B2 AgGd: theory against experiment

Volume
- calculated, r2SCAN: 24.28 Å³/atom
- calculated, SevenNet-0 (machine-learned potential): 24.97 Å³/atom
- calculated, LDA: 22.66 Å³/atom
- calculated, LAK: 26.15 Å³/atom
- calculated, PET-OMat-S (machine-learned potential): 25.04 Å³/atom
- calculated, MACE-MPA-0 (machine-learned potential): 25.05 Å³/atom
- calculated, PBEsol: 23.5 Å³/atom
- lab: 24.76 Å³/atom (diffraction)
- lab: 24.37 Å³/atom (diffraction)

Lattice constant a
- calculated, PBEsol: 3.609 Å
- calculated, LDA: 3.565 Å
- lab: 3.65 Å (CsCl type, 298 K)
- lab: 3.653 Å (diffraction)
- lab: 3.64 Å (diffraction)
- lab: 3.649 Å (CsCl type, 298 K)